First-principles data

Pd₇Pt [Cmmm] by DFT-r2SCAN → atomic volume 15.0 Å3/atom
yttrium zirconate pyrochlore, +2.4% uniaxial strain along [001] by SevenNet-l3i5 (machine-learned potential) → atomic volume 13.7 Å3/atom
TaNb2Mo3 [P4/mmm] by DFT-PBEsol → atomic volume 16.3 Å3/atom
AlB2-type chromium diboride by PET-OMat-S (machine-learned potential) → atomic volume 7.6 Å3/atom; vs measured: volume = 7.82 Å³/atom (diffraction)
CrMoPt₆ [P6̄m2] by r²SCAN-L → atomic volume 15.4 Å3/atom
Ca4N4ClF [C2] by SevenNet-l3i5 (machine-learned potential) → atomic volume 16.7 Å3/atom
O₂SeY₄ [R3̄m] by SG4 → atomic volume 18.9 Å3/atom
B₄Fe₂Mo [Immm], +1% biaxial strain in the (001) plane by DFT-PBEsol → atomic volume 8.2 Å3/atom; vs measured: unstrained B4Fe2Mo (Immm): volume = 8.47 Å³/atom (diffraction)
cesium tribromide [R3̄m] by DFT-HSE06 → atomic volume 60.0 Å3/atom
Bi2LaGaO6 [R3] by MACE-MPA-0+D3(BJ) (machine-learned potential) → atomic volume 14.8 Å3/atom
ZrSnSi2O8 [I-4], +1.5% biaxial strain in the (001) plane by MS-B86bl → atomic volume 10.1 Å3/atom
HfSe₈Sn₃ [P3̄m1] by r²SCAN+D3(BJ) → atomic volume 26.1 Å3/atom
C₂H₄O₂SSe [Pc] by PET-OMat-S+D3(BJ) (machine-learned potential) → atomic volume 11.5 Å3/atom; vs measured: volume = 11.87 Å³/atom (173 K, diffraction)
Ca₂MgS₃ [P3̄m1] by MACE-MPA-0 (machine-learned potential) → atomic volume 21.4 Å3/atom
Ag₂HgSnTe₄ [Fmm2] by SevenNet-0 (machine-learned potential) → atomic volume 35.1 Å3/atom
Ge5SSe3Te [R3m], R3m order with 14% unlike pairs by DFT-PBEsol → atomic volume 22.2 Å3/atom
MoS₇TeW₃ [P3m1] by r²SCAN+D3(BJ) → atomic volume 18.7 Å3/atom
AlPd₅Zn₄ [P4/mmm] by r²SCAN+SOC → atomic volume 14.0 Å3/atom
BiInS₂ [C2/c] by DFT-PBEsol → atomic volume 24.7 Å3/atom
In4S2Se3Te [Pm], at 4.5 GPa by r²SCAN+D3(BJ) → atomic volume 23.8 Å3/atom
carbon disulphide [Cmce], +4.5% biaxial strain in the (010) plane by HSE06+D3 → atomic volume 30.7 Å3/atom
C₈Ge₇Nb [P3m1] by PET-OMat-S (machine-learned potential) → atomic volume 12.5 Å3/atom
dolomite-type C₂CdMgO₆, -1.5% uniaxial strain along [11-20] by MACE-MPA-0 (machine-learned potential) → atomic volume 10.7 Å3/atom; vs measured: unstrained C2CdMgO6 (R-3): volume = 10.30 Å³/atom (diffraction)
C₄H₄I₂HgN₂ [C2/c] by r²SCAN+D3(BJ) → atomic volume 16.8 Å3/atom